{"formula": "Mo1 Pt4", "sg": "I4/mmm", "case": "Ag-for-Pt substitution (Ag_Pt) (next to 12 Pt), Ag doping level: 12.5%", "xc": "DFT (r2SCAN)", "electronic density of states near the Fermi level (within about 0.4 eV) [states/eV per atom]": 0.793}
{"formula": "ordered Sc1.5In0.5N", "sg": "P63/mmc", "xc": "hybrid DFT (HSE06)", "electronic density of states near the Fermi level (within about 0.4 eV) [states/eV per atom]": 0.251, "modulus of rigidity (Hill average) [GPa]": 99.91, "Young's modulus (Voigt–Reuss–Hill average) [GPa]": 239.6, "elastic stiffness constant C11 [GPa]": 286.3, "elastic stiffness constant C12 [GPa]": 73.70, "elastic stiffness constant C13 [GPa]": 51.97}
{"formula": "Mg1 Pd6 Zn5", "sg": "Cmmm", "xc": "hybrid DFT (HSE06)", "electronic density of states near the Fermi level (within about 0.4 eV) [states/eV per atom]": 0.196}
{"formula": "neptunium diboride (NpB2)", "sg": "P6/mmm", "case": "neutral Np vacancy (V_Np), supercell of 24 atoms", "xc": "HISS", "electronic density of states near the Fermi level (within about 0.4 eV) [states/eV per atom]": 0.337, "degree of spin polarisation around E_F [%]": 4.48, "total spin moment per cell [μ_B]": 3.443, "maximum atom-resolved spin moment [μ_B]": 2.915}
{"formula": "Cu4 Ni1 Zr1", "sg": "F-43m", "case": "vanadium-for-Zr substitution, V doping level: 25%", "xc": "r2SCAN-L", "electronic density of states near the Fermi level (within about 0.4 eV) [states/eV per atom]": 0.548}
{"formula": "ScZrSi", "sg": "P4/nmm", "case": "neutral Zr vacancy, 24-atom cell", "xc": "vdW-DF-cx", "electronic density of states near the Fermi level (within about 0.4 eV) [states/eV per atom]": 0.934}
{"formula": "Al1 In1 Te3", "sg": "R3m", "case": "Ga-for-Al substitution (Ga_Al), 1-in-7 replacement", "xc": "r2SCAN+SOC", "electronic density of states near the Fermi level (within about 0.4 eV) [states/eV per atom]": 0.078}
{"formula": "Ni1 Rh2 Ti1", "sg": "P4/mmm", "case": "neutral Ni antisite on the Rh site (Ni_Rh), supercell of 32 atoms", "xc": "r2SCAN+rVV10", "electronic density of states near the Fermi level (within about 0.4 eV) [states/eV per atom]": 0.833}
{"formula": "Ir3 Ru1", "sg": "P4/mmm", "case": "neutral Ru vacancy (V_Ru), supercell of 32 atoms", "xc": "r2SCAN+rVV10", "electronic density of states near the Fermi level (within about 0.4 eV) [states/eV per atom]": 0.915}
{"formula": "C1 Co1 La2 Pd1", "sg": "P4/mmm", "xc": "r2SCAN-L", "electronic density of states near the Fermi level (within about 0.4 eV) [states/eV per atom]": 0.548}
{"formula": "θ-TaN", "sg": "P-6m2", "xc": "DFT-LDA", "electronic density of states near the Fermi level (within about 0.4 eV) [states/eV per atom]": 0.074, "modulus of rigidity (Hill average) [GPa]": 270.2, "Young's modulus (Voigt–Reuss–Hill average) [GPa]": 658.4, "elastic stiffness constant C11 [GPa]": 711.6, "elastic stiffness constant C12 [GPa]": 237.4, "elastic stiffness constant C13 [GPa]": 175.4, "experiment": "TaN (hexagonal): Young's modulus 590 GPa"}
{"formula": "Pd3 S2 Sb2", "sg": "I213", "case": "neutral S vacancy (V_S), supercell of 28 atoms", "xc": "DFT (r2SCAN)", "remark": "doubtful: the cells may differ in a second way, such as a distortion that only some of them made, so their differences needn't come from the stated change", "electronic density of states near the Fermi level (within about 0.4 eV) [states/eV per atom]": 0.319}
{"formula": "Ga3 Mg1 Ni4", "sg": "R-3m", "xc": "r2SCAN+SOC", "electronic density of states near the Fermi level (within about 0.4 eV) [states/eV per atom]": 0.466}
{"formula": "Al3 Cu3 Ir2", "sg": "P3m1", "case": "neutral Ir vacancy (V_Ir) (next to 6 Al and 5 Cu), supercell of 32 atoms", "xc": "DFT (r2SCAN)", "electronic density of states near the Fermi level (within about 0.4 eV) [states/eV per atom]": 0.346}
{"formula": "Fe3 Mn1 Ni8", "sg": "F222", "case": "neutral Mn antisite on the Fe site (Mn_Fe) (next to 12 Ni), supercell of 36 atoms", "xc": "BEEF-vdW", "electronic density of states near the Fermi level (within about 0.4 eV) [states/eV per atom]": 1.001, "degree of spin polarisation around E_F [%]": -36.05, "total spin moment per cell [μ_B]": 48.5, "maximum atom-resolved spin moment [μ_B]": 3.203}
{"formula": "MnRu2Sb", "sg": "Fm-3m", "xc": "DFT-LDA", "electronic density of states near the Fermi level (within about 0.4 eV) [states/eV per atom]": 0.595, "degree of spin polarisation around E_F [%]": 85.86, "maximum atom-resolved spin moment [μ_B]": 3.264, "E_MAE (easy axis > 0) [meV per atom]": 0.000, "magnetocrystalline anisotropy energy density (positive for an easy axis) [MJ/m³]": 0.000, "local orbital moment on the most magnetic species [μ_B]": 0.047, "experiment": "ordered moment 4.4 μB (for Mn, neutron diffraction)"}
{"formula": "V2GaC", "sg": "P63/mmc", "case": "Si substituting for Ga, 1 in 8", "xc": "r2SCAN+SOC", "electronic density of states near the Fermi level (within about 0.4 eV) [states/eV per atom]": 0.560}
{"formula": "Ba3 Cu3 Si2", "sg": "R-3m", "case": "neutral Ba vacancy (V_Ba) (14-fold site), supercell of 32 atoms", "xc": "DFT (r2SCAN)", "electronic density of states near the Fermi level (within about 0.4 eV) [states/eV per atom]": 0.335}
{"formula": "Fr1 Ga1 P1", "sg": "Immm", "xc": "HSE12", "electronic density of states near the Fermi level (within about 0.4 eV) [states/eV per atom]": 0.055}
{"formula": "TiMo6Co", "sg": "C2/m", "case": "neutral Mo vacancy (next to 2 Co, 10 Mo and 2 Ti), 24-atom cell", "xc": "DFT (r2SCAN)", "electronic density of states near the Fermi level (within about 0.4 eV) [states/eV per atom]": 0.804, "degree of spin polarisation around E_F [%]": 7.04, "total spin moment per cell [μ_B]": 6.058, "maximum atom-resolved spin moment [μ_B]": 1.845}
{"formula": "B1 Pd2", "sg": "Pnnm", "case": "Ga-for-Pd substitution (Ga_Pd), 1-in-16 replacement", "xc": "HISS", "electronic density of states near the Fermi level (within about 0.4 eV) [states/eV per atom]": 0.176}
{"formula": "Ge4 Sn3", "sg": "C2/m", "xc": "DFT-LDA", "electronic density of states near the Fermi level (within about 0.4 eV) [states/eV per atom]": 0.073}
{"formula": "NiCu2In", "sg": "P4/mmm", "case": "neutral Cu-on-Ni antisite, 32-atom cell", "xc": "DFT (PBEsol)", "electronic density of states near the Fermi level (within about 0.4 eV) [states/eV per atom]": 0.440}
{"formula": "Ag1 F6 Rh1", "sg": "R-3", "case": "Au-for-Ag substitution (Au_Ag), 1-in-4 replacement", "xc": "DFT (r2SCAN)", "remark": "doubtful", "electronic density of states near the Fermi level (within about 0.4 eV) [states/eV per atom]": 0.426, "degree of spin polarisation around E_F [%]": -77.10, "total spin moment per cell [μ_B]": 8}
{"formula": "Cu4 Pt1 Ti1", "sg": "F-43m", "case": "Pd-for-Pt substitution (Pd_Pt), Pd doping level: 25%", "xc": "DFT (r2SCAN)", "electronic density of states near the Fermi level (within about 0.4 eV) [states/eV per atom]": 0.482}
{"formula": "full-Heusler FeCo2Ga", "xc": "WC", "electronic density of states near the Fermi level (within about 0.4 eV) [states/eV per atom]": 0.484, "degree of spin polarisation around E_F [%]": -8.78, "maximum atom-resolved spin moment [μ_B]": 2.740}
{"formula": "Fe1 Ga1 Nb1 Ni1", "sg": "F-43m", "case": "neutral Fe vacancy (V_Fe), supercell of 32 atoms", "xc": "DFT (r2SCAN)", "electronic density of states near the Fermi level (within about 0.4 eV) [states/eV per atom]": 0.471, "degree of spin polarisation around E_F [%]": 8.25, "total spin moment per cell [μ_B]": 14.1, "maximum atom-resolved spin moment [μ_B]": 1.712}
{"formula": "Cu1 Lu1 O3", "sg": "R-3c", "xc": "BEEF-vdW", "electronic density of states near the Fermi level (within about 0.4 eV) [states/eV per atom]": 0.313}
{"formula": "Al2 Cu1 Mo1", "sg": "Cmmm", "xc": "DFT (r2SCAN)", "electronic density of states near the Fermi level (within about 0.4 eV) [states/eV per atom]": 0.366}
{"formula": "Al1 Si2 Ta5", "sg": "I4/mcm", "case": "Ge-for-Si substitution (Ge_Si), Ge doping level: 25%", "xc": "DFT (r2SCAN)", "electronic density of states near the Fermi level (within about 0.4 eV) [states/eV per atom]": 0.261}
{"formula": "Ta5Si3", "sg": "Fmmm", "case": "Pd substituting for Si (9-fold site), 1 in 12", "xc": "DFT (PBEsol)", "electronic density of states near the Fermi level (within about 0.4 eV) [states/eV per atom]": 0.336}
{"formula": "Ag2 Co5 Ni3", "sg": "P3m1", "xc": "r2SCAN+rVV10", "electronic density of states near the Fermi level (within about 0.4 eV) [states/eV per atom]": 0.764, "degree of spin polarisation around E_F [%]": -64.37, "maximum atom-resolved spin moment [μ_B]": 1.941}